First-principles data

Task: estimate the DFT (r2SCAN) result for AlSc2YN4 (space group Cmmm, no. 65) (+3.6% biaxial strain in the (010) plane).
Answer: volume 11.9 Å³/atom

Q: What does hybrid DFT (HSE06) give for K2TeBr4I2 (space group I4/m, no. 87)?
A: The bulk modulus is 8 GPa.

Task: estimate the DFT (r2SCAN) result for Al5MoNbTi (space group P4/mmm, no. 123).
Answer: density of states within about 0.2 eV of the Fermi level 0.544 states/eV per atom

Task: estimate the DFT (r2SCAN) result for Ca3SrS4 (space group P4/mmm, no. 123).
Answer: lowest optical phonon at the zone centre (negative if imaginary) 75.36 cm⁻¹, mean lattice thermal conductivity at 300 K 11.26 W/(m K), lattice thermal conductivity across the c axis at 300 K 13.05 W/(m K), lattice thermal conductivity along the c axis at 300 K 7.675 W/(m K) and mean lattice thermal conductivity at 300 K with a single isotope of each element 11.58 W/(m K)

Q: What does BEEF-vdW give for PdTi5 (space group Cmmm, no. 65) (+3% uniaxial strain along [100])?
A: The calculated band gap is 0.00 eV.

Q: What does DFT (r2SCAN) give for AlHf5C2 (space group P-6m2, no. 187)?
A: The resistivity from phonons at 300 K (in the basal plane) is 25.63 μΩ cm, the resistivity from phonons at 300 K (along c) is 185.4 μΩ cm and the electrons' mean free path at 300 K is 6.950 nm.

Task: estimate the MACE-MPA-0 (machine-learned potential) result for Sn2AuNi2 (space group P3m1, no. 156).
Answer: bulk modulus 116 GPa

Task: estimate the SevenNet-0 (machine-learned potential) result for YCsS2O8 (space group P-3m1, no. 164) (remark: without LO-TO splitting).
Answer: highest zone-center phonon 1199 cm-1

Task: estimate the PET-MAD-S 1.6 (machine-learned potential) result for Mg2Ge3S3Se2 (space group R-3m, no. 166).
Answer: volume 20.4 Å³/atom

Task: estimate the hybrid DFT (HSE06) result for InAl3P3N (space group P3m1).
Answer: calculated band gap 0.27 eV

Q: What does r2SCAN+SOC give for Nb3Ta3As3Sb2P (space group C2, no. 5) (at 4 GPa)?
A: The calculated band gap is 0.00 eV.

Q: What does PET-OMat-S (machine-learned potential) give for lutetium titanate (space group C2/m, no. 12) (-3% uniaxial strain along [001]) (remark: without LO-TO splitting)?
A: The highest zone-center phonon is 847 cm-1.

Task: estimate the DFT (r2SCAN) result for AuTiSc2C (space group P4/mmm, no. 123) (at 4 GPa) (remark: without LO-TO splitting).
Answer: highest zone-center phonon 543 cm-1

Q: What does DFT (LDA) give for YV2Ge2 (space group I4/mmm)?
A: The calculated band gap is 0.00 eV.

Q: What does DFT (LDA) give for Pt2ZrS2Te4 (space group P3m1, no. 156) (+0.75% biaxial strain in the (0001) plane)?
A: The density of states within about 0.2 eV of the Fermi level is 0.399 states/eV per atom, the energy relative to the unstrained cell is 1.180 meV/atom and the mean in-plane stress, positive in tension is 1.158 GPa.

Task: estimate the SCAN+rVV10 result for InTa3 (space group Pm-3n, no. 223).
Answer: density of states within about 0.2 eV of the Fermi level 1.354 states/eV per atom and energy relative to the P4/mmm structure 70.39 meV/atom

Task: estimate the optB88-vdW result for Zr3TiN4O2 (space group Cm) (remark: doubtful: it includes the strain energy of another functional's geometry).
Answer: energy of mixing from Ti2N2O and Zr2N2O in the C2/m structure -7.340 meV/atom

Task: estimate the DFT (PBEsol) result for In3Ni2Sr (space group P6/mmm, no. 191).
Answer: resistivity times mean free path, ρλ (in the basal plane) 12.14 10⁻¹⁶ Ω m², resistivity times mean free path, ρλ (along c) 9.339 10⁻¹⁶ Ω m², Poisson's ratio (Hill average) 0.305, longitudinal speed of sound in a polycrystal 4.089 km/s, transverse speed of sound in a polycrystal 2.167 km/s and elastic Debye temperature 263.1 K

Task: estimate the DFT (r2SCAN) result for PtRhRuW (space group Pmmm, no. 47).
Answer: formation energy -0.19 eV/atom

Q: What does DFT (r2SCAN) give for Be6Te5O (space group P31m, no. 157)?
A: The electron effective mass is 0.39 m_e.

Task: estimate the LC-ωPBE result for Al4GaInP2As4 (space group Cm, no. 8) (+3% biaxial strain in the (100) plane, other dimensions held).
Answer: calculated band gap 6.36 eV

Q: What does TASK give for HgCd4STe4 (space group R3m, no. 160)?
A: The calculated smallest direct gap is 0.943 eV.

Q: What does LDA+U give for CdI2-type nickel dioxide (remark: doubtful: it relaxed to a cell whose proportions differ from the given one's by over 8%)?
A: The volume is 9.0 Å³/atom.

In experiments on CuMgSb (F-43m), the volume is 19.55 Å³/atom (diffraction).
Task: estimate the MACE-MPA-0 (machine-learned potential) result for half-Heusler CuMgSb (space group F-43m).
Answer: volume 20.5 Å³/atom

As measured, unstrained TiSe2 (P-3m1) has a volume of 21.80 Å³/atom (diffraction).
Task: estimate the rVV10 result for 1T-titanium diselenide (+1.2% uniaxial strain along [11-20]).
Answer: volume 22.6 Å³/atom

Task: estimate the PET-OMat-S (machine-learned potential) result for Al3VZr2 (space group R-3m, no. 166) (+2.4% uniaxial strain along [0001], other dimensions held).
Answer: lowest optical phonon at the zone centre (negative if imaginary) 113.8 cm⁻¹

Task: estimate the DFT (PBEsol) result for Ca2Bi2O7 (space group C2/m) (on the lattice of Ca2V2O7).
Answer: lowest optical phonon at the zone centre (negative if imaginary) -117.2 cm⁻¹

Task: estimate the DFT (PBEsol) result for Ti3Ta (space group Cmcm).
Answer: density of states within about 0.2 eV of the Fermi level 1.175 states/eV per atom

Task: estimate the optB88-vdW result for Zr2VN (space group Immm) (remark: doubtful: it includes the strain energy of another functional's geometry).
Answer: formation energy -0.90 eV/atom

Task: estimate the DFT (r2SCAN) result for Cd2ZnMg2O5 (space group Imm2, no. 44).
Answer: formation energy -1.91 eV/atom

Task: estimate the HSE12 result for NiCa2SbO6 (space group Fm-3m, no. 225).
Answer: calculated band gap 0.00 eV

Q: What does hybrid DFT (HSE06) give for RaAuSF (space group P4/nmm)?
A: The calculated smallest direct gap is 1.255 eV.